C3H4N4O (P21/c): calculated and measured properties

Volume
- calculated, r2SCAN+rVV10: 8.67 Å³/atom
- measured: 9.48 Å³/atom (298 K, diffraction)